Simulation summary

Q: What does PBEsol give for alpha-LiAlO₂ (R-3m, #166)?
A: The volume is 8 Å^3/atom.
In experiments on LiAlO2 (P41212), the volume is 10.43 Å³/atom (345 K, diffraction).

Task: estimate the PET-OMat-S (machine-learned potential) result for HfPdGa (P-6m2, #187).
Answer: volume 17 Å^3/atom
In the lab, HfPdGa (P-62c) shows a volume of 16.99 Å³/atom (293 K, diffraction).

Task: estimate the HSE12s result for Cu₃AsTe₄ (I-42m, #121).
Answer: volume 27 Å^3/atom

Task: estimate the HSE06 result for BaZnGa3 (I-4m2).
Answer: volume 22 Å^3/atom

Task: estimate the r²SCAN+rVV10 result for BaFeTeO₆ (P312, #149).
Answer: volume 15 Å^3/atom

Task: estimate the PET-OMat-S (machine-learned potential) result for FeWF₆ (Fm-3m, #225).
Answer: volume 17 Å^3/atom

Task: estimate the PET-OMat-S (machine-learned potential) result for CrPdFeNi₃ (R3m, #160) (remark: not the ground state).
Answer: volume 12 Å^3/atom

Task: estimate the mBEEF result for ScAsO₄ (I4₁/a, #88).
Answer: volume 11 Å^3/atom